| Crystal | Space group | Case | Method | Result | experimental value |
|---|---|---|---|---|---|
| CdBeSSe | P3m1 | - | PBEsol | elastic constant C13 43.18 GPa; elastic constant C33 155.3 GPa; elastic constant C44 22.10 GPa; Poisson's ratio (Hill average) 0.321; longitudinal speed of sound in a polycrystal 4.657 km/s; transverse speed of sound in a polycrystal 2.393 km/s | - |
| hexagonal close-packed yttrium | - | under 1.5 GPa | PBEsol | volume 30 Å³ per atom | Y (P63/mmc) at ambient pressure: volume 33.18 Å³/atom (diffraction) |